Computed values

We ran PET-OMat-S (machine-learned potential) on In2AgCuTe4 (Pm) (superlattice with 2/2 periodicity) and found that its average volume per atom is 33.3 Å3/atom.
When TiSiO4 (I41md) is calculated with DFT (PBEsol), the average volume per atom is 9.1 Å3/atom.
We ran DFT (PBEsol) on SnCu5 (R32) and found that its average volume per atom is 13.0 Å3/atom.
We ran DFT (PBEsol) on TlKCdO2 (I4mm) and found that its average volume per atom is 20.9 Å3/atom.
When Sr3MgSe2S2 (P4mm) (2 + 2 superlattice) is calculated with DFT (PBEsol), the average volume per atom is 26.4 Å3/atom.
We ran rVV10 on SnZrSSe3 (Cm) and found that its average volume per atom is 26.1 Å3/atom.
When Y2PtAl (Amm2) is calculated with DFT (PBEsol), the average volume per atom is 22.6 Å3/atom.
When TaNbSe2S2 (Cm) (1 + 1 superlattice) is calculated with rVV10, the average volume per atom is 21.6 Å3/atom.
When FeNaF3 (Cmcm) is calculated with DFT (PBEsol), the average volume per atom is 11.5 Å3/atom. Experimentally, FeNaF3 (Cmcm) has a volume of 11.95 Å³/atom (300 K, diffraction).
We ran r2SCAN meta-GGA on Fe3C (P6322) (remark: doubtful) and found that its average volume per atom is 10.2 Å3/atom. Experiment gives Fe3C (Pnma) a volume of 9.70 Å³/atom (340 K, diffraction).
We ran MACE-MPA-0 (machine-learned potential) on SnNiSb2 (P3m1) and found that its average volume per atom is 28.8 Å3/atom.
We ran r2SCAN meta-GGA on BiSr2Br (R-3m) and found that its average volume per atom is 38.0 Å3/atom.
When Al2Co3Fe (P4/mmm) is calculated with PET-OMat-S (machine-learned potential), the average volume per atom is 11.6 Å3/atom.
We ran r2SCAN+SOC on A15 GaMo3 and found that its average volume per atom is 15.1 Å3/atom. Experimentally, GaMo3 (Pm-3n) has a volume of 15.06 Å³/atom (30 K, diffraction).
When IrCoNb2Si2 (P-4m2) (superlattice with 1/1 periodicity) is calculated with PET-OMat-S (machine-learned potential), the average volume per atom is 16.3 Å3/atom.
When ZnIr2YLa (Pmmm) (superlattice with 1/1 periodicity) is calculated with r2SCAN meta-GGA, the average volume per atom is 21.0 Å3/atom.
We ran r2SCAN meta-GGA on Ti3Pt (Pm-3n) and found that its average volume per atom is 15.9 Å3/atom. As measured, Ti3Pt (Pm-3n) has a volume of 15.91 Å³/atom (diffraction).
When Au3RhHf2 (P4mm) is calculated with rMS-RPBEl, the average volume per atom is 17.5 Å3/atom.
When HgAsP (R3m) is calculated with DFT (PBEsol), the average volume per atom is 23.7 Å3/atom.
When SnCoCuAu (Pmmm) is calculated with SevenNet-0 (machine-learned potential), the average volume per atom is 15.6 Å3/atom.
We ran r2SCAN meta-GGA on Cu2Y2Sr2SeSTe4 (Amm2) and found that its average volume per atom is 27.2 Å3/atom.
When AlNiCo2 (Fm-3m) is calculated with DFT (PBEsol), the average volume per atom is 10.9 Å3/atom.
We ran r2SCAN meta-GGA on BaSrHgSn (P4/mmm) (2 + 2 superlattice) and found that its average volume per atom is 35.0 Å3/atom.
When YSeS (Pmmn) (superlattice with 2/2 periodicity) is calculated with MACE-MPA-0 (machine-learned potential), the average volume per atom is 24.0 Å3/atom.
When SrO (P63/mmc) is calculated with HSE06 hybrid DFT, the average volume per atom is 16.9 Å3/atom. In the lab, SrO (Fm-3m) shows a volume of 17.19 Å³/atom (298 K, diffraction).
We ran DFT (PBEsol) on GaAlN2 (P3m1) (superlattice with 2/2 periodicity) and found that its average volume per atom is 10.9 Å3/atom.
When NiCoIr2Sc4 (R-3m) (superlattice with 2/2 periodicity) is calculated with DFT (PBEsol), the average volume per atom is 15.6 Å3/atom.
We ran HSE06 hybrid DFT on MgCa2Ba (P4mm) and found that its average volume per atom is 43.2 Å3/atom.
When PbMgLa2 (Fm-3m) is calculated with HSE06 hybrid DFT, the average volume per atom is 31.3 Å3/atom.
When TiMnV4Mo2 (Pmmn) (2 + 2 superlattice) is calculated with DFT (PBEsol), the average volume per atom is 13.5 Å3/atom.
We ran rev-vdW-DF2 on GaBiSe (C2/m) and found that its average volume per atom is 28.7 Å3/atom.
When Bi4Se2S (R-3m) is calculated with GFN1-xTB (tight binding), the average volume per atom is 26.5 Å3/atom.